DFT results

| formula | space group | system | functional | remark | result | experiment |
|---|---|---|---|---|---|---|
| GdTiSbO6 | P312 | - | r2SCAN+U | - | energy of formation -2.9 eV per atom | - |
| tetragonal AgInS2 | - | - | r2SCAN+rVV10 | - | density 4.91 g/cm³; energy above competing phases -11 meV/atom; cohesive energy 3.53 eV/atom | density = 5 g/cm³ (chalcopyrite, X-ray) |
| Tm2AlS | Cmcm | - | HSE06 | - | density 7.57 g/cm³; energy above competing phases 10 meV/atom | - |
| In5Bi2Te (310) | I4/mcm | - | r2SCAN+rVV10 | - | surface energy 0.4 J/m² | - |
| Gd2Si2O7 | P21/c | - | r2SCAN | the magnetic order is undecided | largest atomic moment 6.88 μB; magnetisation 0.00 T; lead of parallel spins over the best other order -1 meV per magnetic atom | - |
| Ag2BeSiTe4 | I-4 | temperature: 300 | PBEsol | - | lattice thermal conductivity along c at 300 K by the Boltzmann equation in PBEsol 1.90 W/(m K) | - |
| SrBi2Nb2O9 | Cmc21 | - | r2SCAN+rVV10 | - | volume 14 Å³ per atom | volume = 13.53 Å³/atom (diffraction) |
| Sm6WO12 | R-3 | - | r2SCAN | - | energy of formation -3.5 eV per atom | Sm6WO12 (phase not stated): formation enthalpy = -6508.6 kJ/mol |
| SrCaFeO3Cl | P4/nmm | - | r2SCAN | - | density 4.25 g/cm³; cohesive energy 5.24 eV/atom | - |
| Zr2Si (001) | I4/mcm | - | r2SCAN | - | work function 4.2 eV | - |
| MgCN2 | R-3m | - | r2SCAN+rVV10 | - | lattice thermal conductivity along a at 300 K by the Boltzmann equation in r2SCAN 25.35 W/(m K); lattice thermal conductivity along b at 300 K by the Boltzmann equation in r2SCAN 25.35 W/(m K); lattice thermal conductivity along c at 300 K by the Boltzmann equation in r2SCAN 27.75 W/(m K); free path beyond which half of the heat is carried at 300 K by the Boltzmann equation in r2SCAN 22.7 nm; mean lattice thermal conductivity with one isotope of each element at 300 K by the Boltzmann equation in r2SCAN 27.11 W/(m K); share of the heat-carrying phonons' scattering that is by four-phonon collisions at 300 K by the Boltzmann equation in r2SCAN 26.2 % | - |
| Cu2GaAlSe4 | I-4 | temperature: 300 | HSE06 | - | lattice thermal conductivity in its best direction at 300 K by the Boltzmann equation in HSE06 6.45 W/(m K); mean lattice thermal conductivity with one isotope of each element at 300 K by the Boltzmann equation in HSE06 6.03 W/(m K); share of the heat-carrying phonons' scattering that is by four-phonon collisions at 300 K by the Boltzmann equation in HSE06 13.8 %; free path beyond which half of the heat is carried at 300 K by the Boltzmann equation in HSE06 192.1 nm; lattice thermal conductivity along a at 300 K by the Boltzmann equation in HSE06 5.76 W/(m K); lattice thermal conductivity along b at 300 K by the Boltzmann equation in HSE06 5.76 W/(m K) | - |
| TiGaGe | Cmcm | - | r2SCAN | - | coherence length without defects in r2SCAN 1131 nm; London penetration depth without defects in r2SCAN 51 nm; product of λ and the phonons' mean square energy in r2SCAN 210 meV²; logarithmic mean energy of the phonons that couple 19.2 meV | - |
| SrAg2GeS4 | I-42m | temperature: 300, bands: hse06, doping: 19 | Boltzmann transport at a constant relaxation time (r2SCAN's bands fitted to HSE06's, with spin-orbit coupling) | - | Seebeck coefficient with 10¹⁹ holes per cm³ at 300 K from the bands alone 214 μV/K; conductivity mass with 10¹⁹ holes per cm³ at 300 K 0.47 mₑ; complexity factor with 10¹⁹ holes per cm³ at 300 K 1.1; peak power factor with holes at 300 K for 10 fs 3.1 μW/(cm K²); peak power factor with holes at 300 K for 10 fs along the best axis 4.0 μW/(cm K²); ratio of the best axis's peak power factor with holes at 300 K to the worst axis's at that doping 2.7 | - |
| CaGa2O4 | P2_1/m | - | r2SCAN | - | energy of formation -2.4 eV per atom | - |
| Ag2Ga2Te3Se (110) | C2 | - | r2SCAN+rVV10 | - | surface energy 0.4 J/m² | - |
| Cu3GaTe4 | Pmn2_1 | - | r2SCAN+rVV10 | without scattering by electrons; metallic, and in good metals electrons carry most of the heat; the lattice part leaves out scattering by electrons, so may be too high | lattice thermal conductivity along a at 300 K by the Boltzmann equation in r2SCAN 8.30 W/(m K); lattice thermal conductivity along b at 300 K by the Boltzmann equation in r2SCAN 8.66 W/(m K); lattice thermal conductivity along c at 300 K by the Boltzmann equation in r2SCAN 11.80 W/(m K); mean lattice thermal conductivity with one isotope of each element at 300 K by the Boltzmann equation in r2SCAN 9.77 W/(m K); lattice thermal conductivity in its best direction at 300 K by the Boltzmann equation in r2SCAN 11.80 W/(m K) | - |
| AlVMoO7 | Pnma | - | r2SCAN, with a core hole | - | mean O 1s binding energy with a core hole 528.34 eV; range of the O 1s binding energies over the sites 0.26 eV | - |
| Ca8Fe5Al3O20 | P1 | - | r2SCAN+U | - | volume 12 Å³ per atom | - |
| Sr3Nb2O8 (01-12) | R-3 | - | r2SCAN+rVV10 | - | surface energy 0.8 J/m² | - |
| In2AlN3 | Cmc2_1 | temperature: 300, mass of: In, mass: 60.0 | Boltzmann equation in r2SCAN+rVV10, with In's mass set to 60 | - | mean lattice thermal conductivity at 300 K by the Boltzmann equation in r2SCAN, with one element's mass changed 62.80 W/(m K); lattice thermal conductivity in its best direction at 300 K by the Boltzmann equation in r2SCAN, with one element's mass changed 65.87 W/(m K); lattice thermal conductivity in its worst direction at 300 K by the Boltzmann equation in r2SCAN, with one element's mass changed 57.44 W/(m K); ratio of the best direction's lattice thermal conductivity to the worst's at 300 K by the Boltzmann equation in r2SCAN, with one element's mass changed 1.15; mean lattice thermal conductivity with one isotope of each element at 300 K by the Boltzmann equation in r2SCAN, with one element's mass changed 62.99 W/(m K); mean width of the phonons, as a share of their frequency, at 300 K by the Boltzmann equation in r2SCAN, with one element's mass changed 0.38 % | - |
| Ni3V2O8 (130) | Cmce | - | r2SCAN+U+rVV10 | - | surface energy 1.4 J/m² | - |
| Pd6HgTe2 | I4mm | - | anisotropic Eliashberg theory in r2SCAN | - | superconducting temperature by anisotropic Eliashberg theory in r2SCAN 0.4 K | - |
| In2V2O7 | Fd-3m | - | r2SCAN+U+rVV10 | - | volume 11 Å³ per atom | - |
| BaCaAg | P2_1/c | - | PBEsol | - | shear modulus 10 GPa; Young's modulus 25 GPa | - |
| Ra2Si | Pnma | (001) surface | r2SCAN | - | work function 2.2 eV | - |
| Cs2VCl6 | Fm-3m | - | r2SCAN | - | volume 30 Å³ per atom | - |
| Ba2Cu2ThS5 | C2/m | temperature: 300, grain: 50, mass of: Th, mass: 45.0 | Boltzmann equation in the hybrid HSE06, with Th's mass set to 45 | - | share of the lattice thermal conductivity that is tunnelling between modes at 300 K by the Boltzmann equation in HSE06, with one element's mass changed 10.35 %; share of the heat-carrying phonons' scattering that is by four-phonon collisions at 300 K by the Boltzmann equation in HSE06, with one element's mass changed 12.5 %; free path beyond which half of the heat is carried at 300 K by the Boltzmann equation in HSE06, with one element's mass changed 18.7 nm; lattice thermal conductivity along a at 300 K by the Boltzmann equation in HSE06, with one element's mass changed 1.29 W/(m K); lattice thermal conductivity along b at 300 K by the Boltzmann equation in HSE06, with one element's mass changed 2.34 W/(m K); lattice thermal conductivity along c at 300 K by the Boltzmann equation in HSE06, with one element's mass changed 1.40 W/(m K) | - |
| Ba3InRu2O9 | P6_3/mmc | - | r2SCAN+DMFT at 600 K, paramagnetic, with an assumed rate for phonons | - | resistivity at 600 K by DMFT 2380 μΩ cm | - |
| Bi2Sn3Te6 | R-3m | - | HSEsol | - | calculated least direct gap 0.47 eV; density 7.19 g/cm³; energy above competing phases 0 meV/atom | - |
| Sr3FeTiO7 | Aea2 | - | r2SCAN+U | the magnetic order is undecided | largest atomic moment 3.38 μB; magnetisation 0.31 T; lead of parallel spins over the best other order 0.0 meV per magnetic atom | - |
| Ta2AuAl3 | P6_3/mmc | - | r2SCAN | - | spin polarisation of the current, negative for the minority spin 0.00 %; lowest plasma frequency of any direction 2.18 eV; highest plasma frequency of any direction 3.46 eV; resistivity times mean free path 32.2 10⁻¹⁶ Ω m²; resistivity times mean free path, along the best axis 19.7 10⁻¹⁶ Ω m²; resistivity times mean free path, along the worst axis 46.9 10⁻¹⁶ Ω m² | - |